Q: What does WC give for orthorhombic Fe1 Nb1 O4 (space group Cmmm, #65) (spins ferromagnetic)?
A: The formation energy from the elements is -2.05 eV atom⁻¹.

Task: estimate the rVV10 result for monoclinic Mo4 S1 Te7 (space group Pm, #6) (remark: doubtful: it includes the strain energy of another functional's geometry).
Answer: formation energy from the elements -0.21 eV atom⁻¹

Task: estimate the SCAN result for trigonal C1 Cr3 N3 Ru1 (space group P3m1, #156) (remark: doubtful: it includes the strain energy of another functional's geometry).
Answer: formation energy from the elements -0.20 eV atom⁻¹

Q: What does PET-OMat-S (machine-learned potential) give for tetragonal N5 W3 Zr2 (space group I4/mmm, #139)?
A: The formation energy from the elements is -0.61 eV atom⁻¹.

Task: estimate the r2SCAN+D3(BJ) result for rhombohedral As2 B1 In1 (space group R3, #146) (remark: doubtful: it includes the strain energy of another functional's geometry).
Answer: formation energy from the elements 0.28 eV atom⁻¹

When O3 Sr1 Ti1 (Pm-3m) is measured, the formation enthalpy is -1671 kJ/mol (298 K, Kubaschewski's thermochemical tables).
Task: estimate the GGA-PBE result for tetragonal O3 Sr1 Ti1 (space group P4/mbm, #127).
Answer: formation energy from the elements -3.37 eV atom⁻¹

Task: estimate the TPSS result for trigonal Co1 Ni2 Si6 (space group P-3m1, #164) (remark: doubtful: it includes the strain energy of another functional's geometry).
Answer: formation energy from the elements -0.41 eV atom⁻¹

Q: What does MACE-MPA-0+D3(BJ) (machine-learned potential) give for trigonal In4 S3 Se1 (space group P-3m1, #164) (P-3m1 order with 17% unlike pairs)?
A: The formation energy from the elements is -0.58 eV atom⁻¹.

Task: estimate the PBE+U result for trigonal Ag6 Cr2 F18 Ge1 (space group P321, #150).
Answer: formation energy from the elements -2.13 eV atom⁻¹

Task: estimate the GGA-PBEsol result for orthorhombic Bi1 Sb1 Sr4 (space group Cmcm, #63).
Answer: formation energy from the elements -0.84 eV atom⁻¹

Task: estimate the SCAN result for monoclinic As2 I2 In1 V1 (space group Cm, #8) (remark: doubtful: it includes the strain energy of another functional's geometry).
Answer: formation energy from the elements -0.28 eV atom⁻¹

Task: estimate the GGA-PBEsol result for orthorhombic Al1 Cu1 Li2 N2 (space group Pmn2_1, #31) (remark: doubtful: it includes the strain energy of another functional's geometry).
Answer: formation energy from the elements -0.46 eV atom⁻¹

In the lab, I3 Y1 (R-3) shows a formation enthalpy of -598 kJ/mol (298 K).
Q: What does PET-OMat-S+D3(BJ) (machine-learned potential) give for trigonal I3 Y1 (space group P-31m, #162)?
A: The formation energy from the elements is -1.76 eV atom⁻¹.

Q: What does GGA-PBE give for tetragonal Ca1 Ge2 Y2 (space group P4/mbm, #127)?
A: The formation energy from the elements is -0.75 eV atom⁻¹.

Q: What does GGA-PBE give for Co3PdSi4 (space group R3) (remark: doubtful: it includes the strain energy of another functional's geometry)?
A: The formation energy from the elements is -0.41 eV atom⁻¹.

When Hf1 O4 Si1 (hafnon (zircon structure), I41/amd) is measured, the formation enthalpy is -3.5422 eV/atom (298 K, drop solution calorimetry).
Task: estimate the GGA-PBEsol result for monoclinic Hf1 O4 Si1 (space group C2, #5).
Answer: formation energy from the elements -2.99 eV atom⁻¹